Simulation summary

SRO in Cmcm
functional: MS2
calculated energy band gap: 0.0 eV
experiment: SrRuO3 (phase not stated): band gap 0 eV (metallic, no gap)

LaBiFe2O6 in R3, +1% biaxial strain in the (0001) plane
functional: GGA-PBE
calculated energy band gap: 0.8 eV
experiment: unstrained LaBiFe2O6 (orthorhombic perovskite, Pnma): band gap 2.17 eV (ceramic, UV-Vis-NIR diffuse reflectance)

Zn3S2Se in Cc, uniaxially strained by -1.6% along [100]
functional: HSE06@PBE
calculated energy band gap: 3.2 eV

CuGeSb2S5 in P3m1
functional: r²SCAN
calculated energy band gap: 0.0 eV

chalcopyrite lithium indium telluride
functional: GGA-PBE
calculated energy band gap: 1.4 eV
experiment: band gap 1.46 eV (chalcopyrite)

TiSn2S3Se3 in P3m1, (0001) in-plane biaxial strain of -0.75%
functional: HSE
calculated energy band gap: 0.8 eV

WMoTe4 in P-6m2
functional: GW (G0W0 from PBE)
calculated energy band gap: 1.0 eV

Rb4Cd2CS2 in P4/mmm
functional: LDA
calculated energy band gap: 0.0 eV

Y5LuTa2O14 in C2/m
functional: HSE06@PBE
calculated energy band gap: 5.3 eV

MoW2O9 in Cmmm
functional: GGA-PBEsol
calculated energy band gap: 0.3 eV

Cr2AlNbS6 in R3
functional: GGA-PBE
calculated energy band gap: 0.0 eV

ScInO3 in R3c, -4.5% biaxial strain in the (0001) plane
functional: PBE0
calculated energy band gap: 5.2 eV